Calculated properties

- orthorhombic Ta2O5 (space group Pmmn, no. 59): PET-MAD-S 1.6+D3(BJ) (machine-learned potential) volume per atom 14 Å^3/atom [observed: Ta2O5 (Pmmm): volume = 12.73 Å³/atom (diffraction)]
- tetragonal SiS2 (space group I-42d): GAM average high-frequency dielectric constant 4.669, orientationally averaged refractive index in the long-wavelength limit 2.161, linear birefringence (e-ray index minus o-ray index) 0.039
- NaCuC2 (space group P4/mmm), +2% biaxial strain in the (110) plane: vdW-DF-cx strain energy 9.406 meV atom⁻¹, average of the two in-plane principal stresses (tension taken as positive) 4.269 GPa
- LuO2 (space group P-1), on the lattice of YO2: DFT-PBEsol (remark: without LO-TO splitting) top zone-centre optical mode 996 cm^-1
- tetragonal V4Al3 (space group I4/mmm, no. 139): rSCAN electronic DOS in a window of about ±0.2 eV centered on the Fermi energy 0.534 states/eV per atom
- rhombohedral BaAg2Al (space group R-3m, no. 166): DFT-PBEsol electronic DOS in a window of about ±0.2 eV centered on the Fermi energy 0.561 states/eV per atom, mean Fermi velocity ⟨vF⟩ 5.694 10⁵ m/s, polycrystalline shear modulus in the Voigt-Reuss-Hill approximation 19.91 GPa, Hill-averaged Young's modulus 52.23 GPa, c11 97.43 GPa, c12 38.12 GPa
- trigonal GeSn3S7Se (space group P3m1, no. 156), fixed HfSn3S7Se cell: r²SCAN+rVV10 (remark: without LO-TO splitting) top zone-centre optical mode 358 cm^-1
- HfRuRhIn (space group F-43m): SevenNet-0 (machine-learned potential) ΔEf -0.7 eV/atom
- tetragonal Sr2CaRuO6 (space group I4/m, no. 87): DFT-HSE06 lowest optical phonon frequency at Γ (imaginary shown as negative) -48.02 cm^-1
- orthorhombic CaNiS2 (space group Cmcm, no. 63): DFT-PBEsol ΔEf -1.2 eV/atom
- orthorhombic CaFeOS (space group Cmc21, no. 36), fixed CaCoOS cell: PBEsol+DMFT maximum long-time d-shell magnetic moment in the paramagnetic phase 3.740 μB, max. d-shell μ_inst 3.778 μB
- trigonal CdHg2Zn3Se6 (space group P3m1, no. 156): PET-MAD-S 1.6+D3(BJ) (machine-learned potential) (remark: without LO-TO splitting) top zone-centre optical mode 235 cm^-1
- monoclinic TaVPd10 (space group C2/m, no. 12): DFT-r2SCAN (remark: without LO-TO splitting) top zone-centre optical mode 234 cm^-1
- orthorhombic TaRuRhCu (space group Pmmm, no. 47): HISS electronic DOS in a window of about ±0.2 eV centered on the Fermi energy 0.492 states/eV per atom, mean Fermi velocity ⟨vF⟩ 4.588 10⁵ m/s
- Zr5Ru3 (space group P4/mmm), -2.25% uniaxial strain along [110]: DFT-r2SCAN (remark: without LO-TO splitting) top zone-centre optical mode 251 cm^-1
- hexagonal NaCaLuH6 (space group P-6, no. 174), (0001) biaxial strain, ε = -0.5%: r²SCAN+SOC calculated minimum vertical band gap 4.083 eV
- tetragonal MgCdZn2S4 (space group I-42m, no. 121): PET-OMAD-S+D3(BJ) (machine-learned potential) lowest optical phonon frequency at Γ (imaginary shown as negative) 69.12 cm^-1
- monoclinic Zn3CdSSeTe2 (space group Cm, no. 8): MACE-MPA-0 (machine-learned potential) polycrystalline shear modulus in the Voigt-Reuss-Hill approximation 19.90 GPa, Hill-averaged Young's modulus 52.43 GPa, highest Gamma-point phonon wavenumber of the calculated cell 253.3 cm^-1, alloy formation enthalpy from the I-42m parent compounds Cd4SSeTe2 and Zn4SSeTe2 4.710 meV atom⁻¹, ν_VRH 0.317, longitudinal sound velocity vl (polycrystalline) 3.805 km/s
- hexagonal HfTiCSb (space group P-6m2, no. 187): PET-OMat-S (machine-learned potential) volume per atom 16 Å^3/atom
- orthorhombic AlGa4N3O3 (space group Pmm2, no. 25): DFT (LDA) volume per atom 12 Å^3/atom
- cubic Sr3CaS4 (space group Pm-3m, no. 221): AM05 volume per atom 26 Å^3/atom
- triclinic K6B2SbAsP2 (space group P1, no. 1): SevenNet-l3i5 (machine-learned potential) incompressibility 14 GPa
- trigonal Sn2PtS4Se2 (space group P3m1, no. 156): HSE06+D3(BJ) average electron effective mass 0.43 m_e
- chalcopyrite MgSiP2 (space group I-42d, no. 122): DFT-r2SCAN polycrystalline shear modulus in the Voigt-Reuss-Hill approximation 38.43 GPa, Hill-averaged Young's modulus 99.38 GPa, c11 130.7 GPa, c12 54.85 GPa, c13 66.89 GPa
- SrCaO4 (space group C2/m): DFT-r2SCAN a-axis length 6.162 Å, cell length b 4.777 Å, lattice parameter c 5.593 Å, ρ 3.871 g/cc, average nearest-neighbor distance 1.799 Å, average nearest-neighbor distance around Sr (CN = 8) 2.540 Å
- moganite (SiO2), (010) biaxial strain, ε = +1%: SCAN+rVV10 strain energy 0.418 meV atom⁻¹, average of the two in-plane principal stresses (tension taken as positive) 0.936 GPa
- cubic Pb7SnSe8 (space group Fm-3m, no. 225): DFT-HSE06 calculated minimum vertical band gap 0.334 eV
- kesterite Cu2ZnSnSe4 (space group I-4, no. 82), -3% [001] uniaxial strain: DFT-PBEsol lowest optical phonon frequency at Γ (imaginary shown as negative) 55.88 cm^-1, average lattice thermal conductivity at room temperature 7.126 W/mK, lattice thermal conductivity perpendicular to the c axis at room temperature 7.264 W/mK, lattice thermal conductivity parallel to c (300 K) 6.849 W/mK, average κL at room temperature (isotopically pure) 7.219 W/mK [observed: unstrained Cu2ZnSnSe4 (I-4): thermal conductivity = 3.2 W/(m K)]
- trigonal Cs6Te2SeS (space group P3, no. 143): MN15-L hole effective mass (harmonic mean over directions) 1.464 m_e
- rhombohedral Mg2Zn3S4Te (space group R3m, no. 160), (0001) biaxial strain, ε = -0.75%: DFT-r2SCAN (remark: without LO-TO splitting) top zone-centre optical mode 405 cm^-1
- cubic V6CuAu (space group Pm-3, no. 200): DFT (LDA) largest local magnetic moment (spin contribution) 0.000 μB
- hexagonal CdHgO2 (space group P63/mmc, no. 194): SCAN+rVV10 ΔEf -0.9 eV/atom